Within HSE06 with spin–orbit coupling, the GaN–AlxGa1−xN (x = 0.5) heterointerface grown on AlN(0001) (remark: this method failed a lab check: barrier for holes) is found to have a ΔEv (GaN relative to Al0.5Ga0.5N) of 0.445 eV.
Pc Ag2ZnSiS4(010) on R-3 YI3(0001) was studied in r2SCAN+rVV10, where its interface separation energy equals 0.213 J/m^2, its shortest film–substrate distance equals 3.67 Å and its interface dipole equals 0.188 eV.
I4/mcm CuAl2(110) on F-43m TiCoSb(110) was studied in r2SCAN+rVV10, where its shortest film–substrate distance equals 2.32 Å and its interface dipole equals 0.528 eV.
I23 Bi12SiO20(110) on F-43m NdPdBi(110) was studied in r2SCAN+rVV10, where its interface separation energy equals 1.65 J/m^2, its shortest film–substrate distance equals 2.25 Å and its interface dipole equals -0.257 eV.
Within r2SCAN+rVV10 with HSE06 band edges, ScOBr on PtO2 is found to have a ΔEc (ScOBr relative to PtO2) of 1.54 eV.
Within HSE06 with r2SCAN's spin-orbit shift, PtTeS on MoS2 is found to have a theoretical Eg(MoS2) of 2.07 eV and a theoretical Eg(PtTeS) of 1.23 eV.
Sb(0001) on a Li2O(111) substrate was studied in r2SCAN+rVV10 with HSE06 band edges, where its Schottky barrier to the conduction band equals 5.38 eV.
Within r2SCAN with hybrid band edges, an amorphous Er0.5Si0.5O1.5N0.17 gate dielectric on 4H-SiC (remark: a learned potential made the glass; this method failed a lab check: barrier for electrons; 4f levels left out) is found to have a conduction-edge offset (Er0.5Si0.5O1.5N0.17 minus 4H-SiC) of 1.60 eV.
the cubic K2O(111)/hexagonal SrIn2P2(0001) interface was studied in r2SCAN+rVV10, where its interface separation energy equals 0.336 J/m^2, its shortest film–substrate distance equals 3.35 Å and its interface dipole equals -2.33 eV.
R-3 Ba2BiSbO6(10-11) on Pmc21 AlGaN2(010) [wurtzite (10-10)] was studied in r2SCAN+rVV10, where its interface separation energy equals 1.48 J/m^2, its shortest film–substrate distance equals 1.90 Å and its interface dipole equals -2.18 eV.
the tetragonal TiAl3(001)/rhombohedral LaAlO3(01-12) interface, lattice match 3 was studied in r2SCAN+rVV10, where its shortest film–substrate distance equals 1.86 Å.
Within r2SCAN+rVV10, P63/mmc Ti(0001) on Fm-3m ZrO2(110) is found to have a shortest film–substrate distance of 1.98 Å and an interface dipole of 2.74 eV.
γ-Sr2GeSe4(100) deposited on orthorhombic Ta3N5(001), lattice match 2 was studied in r2SCAN+rVV10 with HSE06 band edges, where its ΔEv (Sr2GeSe4 relative to Ta3N5) equals -0.371 eV and its ΔEc (Sr2GeSe4 relative to Ta3N5) equals 0.0271 eV.
Hf2Y2O5Se2 [I4/mmm] was studied in r2SCAN+rVV10, where its r2SCAN+rVV10 work of adhesion Wad with Ag(111) equals 0.61 J/m^2, its r2SCAN+rVV10 interfacial energy with Ag(111) equals 0.98 J/m^2 and its wetting ratio Wad/2γ with Ag(111) (r²SCAN+rVV10) equals 0.26.
P4132 Mo3Al2C(100) on Fm-3m TaC(100) was studied in r2SCAN+rVV10, where its interface separation energy equals 3.46 J/m^2, its shortest film–substrate distance equals 2.01 Å and its contact potential equals 0.569 eV.
Ga(010) on an YOF(0001) substrate was studied in r2SCAN+rVV10 (remark: this method failed a lab check: a work of adhesion's change between two substrates), where its work of interfacial separation per unit area equals 0.320 J/m^2, its work of adhesion (capped at twice the metal surface energy) equals 0.320 J/m^2 and its contact angle θ equals 139 °.
Within r2SCAN+rVV10 with HSE06 band edges, the 2D heterostructure PtTe2/MoxW1−xS2 (x = 0.75) (remark: this method failed a lab check: barrier for holes) is found to have a ΔEv (Mo0.75W0.25S2 relative to PtTe2) of -1.50 eV.
Within r2SCAN, cubic zirconium trialuminide is found to have a mean atomic volume of 17.1 Å3/atom. Experiment gives ZrAl3 (I4/mmm) a volume of 17.34 Å³/atom (diffraction).
a cubic Nb3Ge(111)/rhombohedral NiBr2(0001) stack was studied in r2SCAN+rVV10 with HSE06 band edges (remark: this method failed a lab check: a barrier's change between two metals on one substrate), where its Schottky barrier to the conduction band equals 1.04 eV and its Schottky barrier to the valence band equals 2.24 eV.
Au(111) on a BaSO4(001) substrate was studied in r2SCAN+rVV10 with HSE06 band edges, where its Schottky barrier to the conduction band equals 4.84 eV.
Within r2SCAN+rVV10 with HSE06 band edges, Cmcm Ta3N5(110) on I41/amd TiO2(112), fit 3 is found to have a ΔEv (Ta3N5 relative to TiO2) of 1.90 eV and a ΔEc (Ta3N5 relative to TiO2) of 0.539 eV.
Within r2SCAN+rVV10 with HSE06 band edges, I4mm Pb2ZrTiO6(110) [perovskite (100)] on Pnma CaZrO3(010) is found to have a ΔEv (Pb2ZrTiO6 relative to CaZrO3) of 1.15 eV.
Within r2SCAN+rVV10, the bcc Na(110)/cubic Ba3SnO(100) interface, lattice match 2 is found to have an interface separation energy of 0.719 J/m^2, a shortest film–substrate distance of 3.12 Å and a contact potential of -0.0733 eV.
an α-Al(110)/monoclinic Y2SiO5(10-1) stack was studied in r2SCAN+rVV10 with HSE06 band edges (remark: this method failed a lab check: a barrier's change between two metals on one substrate), where its Schottky barrier to the conduction band equals 1.58 eV and its Schottky barrier to the valence band equals 4.98 eV.